First-principles data

In2YAlN4 (space group Cm) by PET-MAD-S 1.6 (machine-learned potential) -> V/N 14.7 Å³ per atom
CuAu-type PtNi by GGA-PBE -> V/N 13.4 Å³ per atom
ReMoS2Se2 (space group P3m1) by optB88-vdW -> DOS at EF 0.776 states/eV per atom
Pb2CGe (space group #115) by r²SCAN -> density of states N(E) averaged over approximately EF ± 0.2 eV 0.274 states/eV per atom
SnPbCl4, isolated sheet by HSE06@PBE -> calculated minimum direct energy gap 3.807 eV
CuNd2O4 (space group #139), -0.75% equibiaxial strain in (001) by CHGNet 0.3.0 (machine-learned potential) -> V/N 13.8 Å³ per atom [experimental value: unstrained CuNd2O4 (I4/mmm): volume 13.57 Å³/atom (293 K, diffraction)]
MgLa2Ni2 (space group P4/mbm), +2% biaxial strain in the (001) plane, other dimensions held by GGA-PBE (remark: doubtful) -> density of states N(E) averaged over approximately EF ± 0.2 eV 0.807 states/eV per atom
HfOS (space group P213) by GGA-PBE -> V/N 15.5 Å³ per atom
rutile GeO2 by GGA-PBEsol -> calculated density 6.157 g/cm3, mean nearest-neighbour distance 1.883 Å, cell parameter a 4.424 Å, lattice parameter c 2.883 Å, smallest separation between any germanium atom and another atom 1.883 Å [experimental value: density 6.239 g/cm³ (tetragonal, 298 K), a = 4.39, c = 2.86 Å (rutile)]
half-Heusler LuNiBi (space group F-43m) by HSE06 -> calculated energy gap 0.21 eV
Zn4RbAs3 (space group #123), -1.6% [110] uniaxial strain by GGA-PBEsol -> average lateral strain 0.623 %
Ti2TaHfSi4 (space group #47) by GGA-PBEsol -> density of states N(E) averaged over approximately EF ± 0.2 eV 0.571 states/eV per atom
KRbFBr (space group Pmmm), at 2 GPa by GGA-PBEsol -> cell parameter a 3.704 Å, length of lattice vector b 4.864 Å, lattice parameter c 5.431 Å, calculated density 3.793 g/cm3, mean nearest-neighbour distance 3.057 Å, minimum first-shell distance around K 3.057 Å
hcp Ru (space group P63/mmc) by LDA -> V/N 13.0 Å³ per atom [experimental value: volume 13.57 Å³/atom (diffraction)]
β-AlGaO3, +1.6% [100] uniaxial strain by GGA-PBE -> calculated energy gap 3.38 eV [experimental value: AlGaO3 (alloy, R-3c): band gap 6.45 eV (film, XPS energy-loss onset)]
Sn2SiGeO8 (space group Pmmn) by r²SCAN -> reciprocal of the direction-averaged inverse hole effective mass 1.427 m_e, relative energy E_rel (reference: Imm2 ordering) -3.241 meV per atom
NbHf2N3 (space group #71), at the lattice parameters of Ti2NbN3 by WC -> density of states N(E) averaged over approximately EF ± 0.2 eV 0.284 states/eV per atom
V2ScN2Br (space group #187) by PET-OMat-S (machine-learned potential) -> formation energy per atom -0.96 eV per atom
wurtzite InP (space group #186) by MACE-MPA-0 (machine-learned potential) -> modulus of rigidity (Hill average) 28.24 GPa, Hill Young's modulus EH 74.01 GPa, elastic modulus C11 105.4 GPa, elastic modulus C12 55.41 GPa, elastic modulus C13 37.11 GPa, elastic modulus C33 115.7 GPa [experimental value: InP (F-43m): shear modulus 33 GPa; InP (zincblende, F-43m): Young's modulus 92 GPa (single crystal, 300 K, any direction within (111) plane, derived from measured elastic constants, ultrasound velocity)]
BaCsI3 (space group #62), uniaxially strained by -2.25% along [001], zero transverse strain by MACE-MPA-0+D3(BJ) (machine-learned potential) -> strain energy 1.164 meV per atom, applied uniaxial stress (σ > 0 for tension) -0.353 GPa
ZnAl2S4 (space group Fd-3m) by HSE06@PBE -> calculated minimum direct energy gap 3.436 eV
ordered Sn0.25Si0.75O2 (space group #12), under 6 GPa pressure by GGA-PBEsol -> cell parameter a 8.493 Å, length of lattice vector b 5.656 Å, lattice parameter c 4.325 Å, calculated density 5.292 g/cm3, mean nearest-neighbour distance 1.797 Å, minimum first-shell distance around Sn 1.997 Å
Ge2InSbTe5 (space group #156), +3% [1-100] uniaxial strain by r²SCAN (remark: doubtful) -> density of states N(E) averaged over approximately EF ± 0.2 eV 0.263 states/eV per atom
Sc3In2AlN6 (space group P3m1) by PET-OMAD-S (machine-learned potential) -> formation energy per atom -1.17 eV per atom
GeBi2S2Te2 (space group #119) by PW91 -> calculated energy gap 0.00 eV
ordered Na0.5Li0.5MgF3 (space group #38), under 2.5 GPa pressure by HSE06@PBE -> calculated energy gap 9.65 eV
NbHfCN (space group #123), +0.5% equibiaxial strain in (001) by GGA-PBE -> calculated energy gap 0.00 eV
TiSiC2 (space group R3m), -0.8% uniaxial strain along [0001] by HSE06+D3(BJ) -> calculated minimum direct energy gap 2.250 eV
Pd4SiGe3 (space group P21/m), at 12 GPa by r²SCAN -> V/N 14.7 Å³ per atom
ordered Hf0.25Zr0.75O2 (space group #115) by GGA-PBEsol -> calculated energy gap 4.14 eV
ordered Cs0.5Rb0.5Cl4 (space group #7), -0.75% equibiaxial strain in (100) by MACE-MPA-0 (machine-learned potential) -> strain energy 0.106 meV per atom, average in-plane stress (σxx + σyy)/2 (tensile > 0) -0.067 GPa
BeCl2 (space group P-3m1), +1.6% uniaxial strain along [1-100], other dimensions held by HSE06@PBE -> calculated minimum direct energy gap 7.650 eV